Calculated properties

Compound	Symmetry	Functional	Result	measured
LiSbF₆ (lithium antimony hexafluoride)	R-3	PBE	elastic shear modulus 13.1 GPa; modulus of elasticity 29 GPa	-
CrNi₂B₄	Immm	r2SCAN	atomic volume 8 Å^3/atom	-
LiGaO2	Pna21	r2SCANh	calculated electronic band gap 4.9 eV	band gap 5.6 eV (powder, optical band gap)
PdF4	I41md	HSE06	calculated electronic band gap 3.0 eV	-